Computed values

trigonal VSTe in P3m1, fixed SnSTe cell by rVV10 => net spin moment 0.42 μB/atom
La4O in Pm-3m by PBEsol => unit-cell parameter a 5.100 Å, mass per unit volume 7.157 g cm⁻³, mean NN distance 2.761 Å
cinnabar-type mercuric selenide, -1.5% equibiaxial strain in (11-20) by MACE-MPA-0+D3(BJ) (machine-learned potential) (remark: without LO-TO splitting) => highest Γ-point phonon frequency 205 cm⁻¹; vs experiment: unstrained HgSe (F-43m): highest zone-centre phonon = 133 cm⁻¹ (90 K, Raman scattering)
NaRhTe2 in R-3m by PET-MAD-S 1.6 (machine-learned potential) => G_VRH 19.98 GPa, modulus of elasticity (Hill average) 51.99 GPa, elastic stiffness coefficient c11 97.93 GPa, elastic stiffness coefficient c12 36.57 GPa, elastic stiffness coefficient c13 26.89 GPa, elastic stiffness coefficient c33 46.34 GPa
Co4P4Se3S in R3 by HSE06 (remark: doubtful: it includes the strain energy of another functional's geometry) => mixing energy relative to CoPS and CoPSe in the P213 structure 10.62 meV atom⁻¹
orthorhombic ordered Ta0.5Nb0.5Bi in Pmm2, +1% equibiaxial strain in (010) by r2SCAN => strain energy 1.315 meV atom⁻¹, mean biaxial stress (tension positive) 0.858 GPa
tetragonal scandium palladium copper germanide ScPdCuGe2 in I-4m2, ε_biax = -3.6% in the (001) plane, all other strains zero by PBEsol (remark: without LO-TO splitting) => highest Γ-point phonon frequency 344 cm⁻¹
tetragonal intermetallic NbZnPt2 in P4/mmm by r2SCAN => formation energy from the elements -0.41 eV atom⁻¹